LAK gives hexagonal La₂O₃ a volume of 17 Å³ per atom. When La2O3 (Ia-3) is measured, the volume is 18.62 Å³/atom (diffraction). PBEsol predicts that Ta₅Nb₃Mn₄In₄ (I4mm, #107) (pressurized to 2.5 GPa) has a volume of 16 Å³ per atom. PBEsol gives CaOsCoC₂ (I4̄m2, #119) a volume of 13 Å³ per atom. SCAN gives Ag₂PtF₆ (P3̄m1, #164) a volume of 13 Å³ per atom. PET-OMat-S (machine-learned potential) predicts that TaNb₃Ni₈Cu₄ (Fmm2, #42) has a volume of 13 Å³ per atom. PET-OMat-S (machine-learned potential) predicts that MnNi₅ (Imm2, #44) (remark: not the ground state) has a volume of 11 Å³ per atom. PBEsol gives Ir2NiCuAl4 (Amm2) a volume of 13 Å³ per atom. PET-MAD-S 1.6+D3(BJ) (machine-learned potential) gives MgHg₂ZnTe₄ (R3m, #160) (R3m site ordering, fraction of unlike pairs = 20%) a volume of 33 Å³ per atom. PET-OMat-S (machine-learned potential) predicts that RuIr₇ (Fm3̄m, #225) has a volume of 14 Å³ per atom. BLYP gives Ca₄As₂ClI (R3̄m, #166) a volume of 30 Å³ per atom. r2SCAN predicts that YHf₂Al₄ (I4/mmm, #139) (ε_biax = -0.8% in the (001) plane) has a volume of 20 Å³ per atom. r2SCAN+rVV10 predicts that Ti₂VMoSe₈ (Cm, #8) has a volume of 21 Å³ per atom. LDA predicts that Ce₂STeH₂ (P3̄m1, #164) has a volume of 18 Å³ per atom. r2SCAN+rVV10 gives Ni₂GaSnAl (P2/m, #10) a volume of 15 Å³ per atom. LDA+U gives VNO₂Cl₆ (Cmmm, #65) a volume of 18 Å³ per atom. r2SCAN+D3(BJ) gives C₈H₈N₂O₂ (C2/c, #15) (pressurized to 3 GPa) a volume of 8 Å³ per atom. When C8H8N2O2 (C2/c) at ambient pressure is measured, the volume is 9.38 Å³/atom (133 K, diffraction).